Computed values

At the PBEsol level, LiSrP [P-62m] (remark: without LO-TO splitting) shows an ω_max(Γ) of 341 cm^-1.
At the PET-MAD-S 1.6 (machine-learned potential) level, monoclinic HfSi5N8 [Pm] (remark: without LO-TO splitting) shows an ω_max(Γ) of 1119 cm^-1.
Measurements on ZnTe (F-43m) find a highest zone-centre phonon of 177 cm⁻¹ (zinc blende, single crystal, 300 K, off-resonance Raman). At the PBEsol level, ZnTe [F-43m] (remark: without LO-TO splitting) shows an ω_max(Γ) of 186 cm^-1.
According to PBE, trigonal PdNi [P-3m1] (remark: without LO-TO splitting) has an ω_max(Γ) of 258 cm^-1.
At the PET-OMat-S (machine-learned potential) level, trigonal ordered W0.5Mo0.5N [P3m1] (remark: without LO-TO splitting) shows an ω_max(Γ) of 621 cm^-1.
According to PET-OMAD-S (machine-learned potential), NiAs-type PtSb [P63/mmc] (remark: without LO-TO splitting) has an ω_max(Γ) of 181 cm^-1.
At the PBEsol level, cubic perovskite lanthanum aluminum oxide (remark: without LO-TO splitting) shows an ω_max(Γ) of 672 cm^-1.
According to r2SCAN, cubic YSn3 (under uniaxial strain of -2.4% in the [111] direction) (remark: without LO-TO splitting) has an ω_max(Γ) of 157 cm^-1.
Measurements on ZnCO3 (R-3c) find a highest zone-centre phonon of 1408 cm⁻¹ (powder, Raman). According to PBEsol, smithsonite (zinc(II) carbonate) [R-3c] (remark: without LO-TO splitting) has an ω_max(Γ) of 1401 cm^-1.
At the PET-OMAD-S (machine-learned potential) level, trigonal AuCuSn2 [P-3m1] (remark: without LO-TO splitting) shows an ω_max(Γ) of 209 cm^-1.
When Ge3N4 (Fd-3m) is measured, the highest zone-centre phonon is 854 cm⁻¹ (polycrystal, Raman). According to PBEsol, cubic germanium(IV) nitride [I-43d] (remark: without LO-TO splitting) has an ω_max(Γ) of 834 cm^-1.
At the PET-MAD-S 1.6 (machine-learned potential) level, B20 ruthenium monosilicide (remark: without LO-TO splitting) shows an ω_max(Γ) of 403 cm^-1.
At the PET-MAD-S 1.6 (machine-learned potential) level, B2NP [P3m1] (+2% biaxial strain in the (11-20) plane) (remark: without LO-TO splitting) shows an ω_max(Γ) of 959 cm^-1.
At the optB88-vdW level, cubic YCd [Pm-3m] (fixed YZn cell) (remark: without LO-TO splitting) shows an ω_max(Γ) of 155 cm^-1.
According to SevenNet-0 (machine-learned potential), hexagonal InAlSn4As2 [P-6m2] (remark: without LO-TO splitting) has an ω_max(Γ) of 172 cm^-1.
According to SevenNet-l3i5 (machine-learned potential), tetragonal Ni2Cu3Al5 [P4/mmm] (remark: doubtful: it relaxed to a cell whose proportions differ from the given one's by over 8%; without LO-TO splitting) has an ω_max(Γ) of 310 cm^-1.
At the revPBE level, a sheet of InSbSeTe2 (+6% biaxial strain in its plane) (remark: without LO-TO splitting) shows an ω_max(Γ) of 148 cm^-1.
At the LDA level, BaPbHf2O6 [Amm2] (remark: without LO-TO splitting) shows an ω_max(Γ) of 770 cm^-1.
According to PET-OMat-S (machine-learned potential), trigonal ordered AlAs0.5Sb0.5 [P3m1] (-3% (0001) biaxial strain) (remark: without LO-TO splitting) has an ω_max(Γ) of 364 cm^-1.
At the PET-OMat-S (machine-learned potential) level, Ta3NbC4 [Cmmm] (remark: without LO-TO splitting) shows an ω_max(Γ) of 657 cm^-1.
According to PET-OMAD-S+D3(BJ) (machine-learned potential), orthorhombic copper antimony ditelluride [Pnma] (remark: without LO-TO splitting) has an ω_max(Γ) of 210 cm^-1.
At the PBEsol level, tetragonal ordered Hf0.5Zr0.5O2 [P-4m2] (under uniaxial strain of +1.6% in the [110] direction) (remark: without LO-TO splitting) shows an ω_max(Γ) of 648 cm^-1.
At the SevenNet-0+D3(BJ) (machine-learned potential) level, Al3As2Sb [P3m1] (+0.5% biaxial strain in the (0001) plane) (remark: without LO-TO splitting) shows an ω_max(Γ) of 340 cm^-1.
According to rigid-ion Morse (force field), tetragonal ordered Si0.5Ge0.5O2 [I41md] (+2% uniaxial deformation along [001], cell otherwise fixed) (remark: without LO-TO splitting) has an ω_max(Γ) of 999 cm^-1.
As measured, Si0.5Ge0.5 (diamond-type random alloy, Fd-3m) has a highest zone-centre phonon of 490 cm⁻¹ (film, 300 K, Raman scattering). According to PBE, rhombohedral ordered Si0.5Ge0.5 [R-3m] (remark: without LO-TO splitting) has an ω_max(Γ) of 458 cm^-1.
According to PBEsol, CuAu-ordered Ga2PAs [P-4m2] (+0.5% uniaxial strain along [001]) (remark: without LO-TO splitting) has an ω_max(Γ) of 342 cm^-1.
According to PBEsol, rhombohedral Al2PBi [R-3m] (remark: without LO-TO splitting) has an ω_max(Γ) of 292 cm^-1.
According to PBE, rhombohedral Mg2AsI [R3m] (pressure: 2 GPa) (remark: without LO-TO splitting) has an ω_max(Γ) of 352 cm^-1.
As measured, unstrained SiC (3C (zinc blende), F-43m) has a highest zone-centre phonon of 797.5 cm⁻¹ (292 K, FTIR reflectance). At the SCAN level, 3C-SiC [F-43m] (-1.5% uniaxial strain along [001], other dimensions held) (remark: without LO-TO splitting) shows an ω_max(Γ) of 804 cm^-1.
According to MACE-MPA-0 (machine-learned potential), rhombohedral TaWNi3Cu [R3m] (remark: without LO-TO splitting) has an ω_max(Γ) of 387 cm^-1.
According to PET-OMat-S (machine-learned potential), monoclinic TaNb3As2Sb2 [Cm] (remark: without LO-TO splitting) has an ω_max(Γ) of 270 cm^-1.
According to MACE-MPA-0 (machine-learned potential), rhombohedral InGa2AlO6 [R3] (remark: without LO-TO splitting) has an ω_max(Γ) of 650 cm^-1.